Simulation summary

Task: estimate the BLYP result for triclinic CuO₄W.
Answer: stiffness matrix element C33 140 GPa, stiffness matrix element C44 57.8 GPa and stiffness matrix element C66 55.1 GPa

Measurements on RuS2 (Pa-3) find a volume of 14.72 Å³/atom (diffraction).
Q: What does PBE+D3 give for laurite (RuS₂)?
A: The volume is 14.6 A^3/atom.